{"formula": "C1 Ge1 Si1 Sn1", "sg": "P3m1", "xc": "DFT (PBEsol)", "formation energy per atom [eV atom⁻¹]": 0.39}
{"formula": "yttrium niobate", "sg": "P2/c", "case": "ε_biax = +1% in the (010) plane", "experiment": "unstrained YNbO4 (C2/c): volume 12.22 Å³/atom (diffraction)", "xc": "RPBE", "average volume per atom [A^3/atom]": 12.9}
{"formula": "Hf1 Se4 V1", "sg": "Pc", "xc": "SevenNet-0 (machine-learned potential)", "average volume per atom [A^3/atom]": 22.2}
{"formula": "CdMgSn2O6", "sg": "R3", "case": "+1.2% biaxial strain in the (11-20) plane", "xc": "DFT (PBE)", "electron band mass [m₀]": 0.22}
{"formula": "Ag1 Ca2 O6 Os1", "sg": "Fm-3m", "xc": "rVV10", "average volume per atom [A^3/atom]": 13.9}
{"formula": "Hf1 S1 Te1", "case": "ultrathin sheet, under an in-plane biaxial strain of +2%", "xc": "DFT (PBE)", "ionisation energy [eV]": 4.76}
{"formula": "hafnium germanate", "sg": "Cmmm", "case": "ε_biax = -0.8% in the (010) plane", "experiment": "unstrained HfGeO4 (I41/a): volume 10.34 Å³/atom (diffraction)", "xc": "MACE-MPA-0 (machine-learned potential)", "average volume per atom [A^3/atom]": 11.0}
{"formula": "HfSiTe", "sg": "P4/nmm", "xc": "LDA (VWN)", "calculated bandgap energy [eV]": 0.00}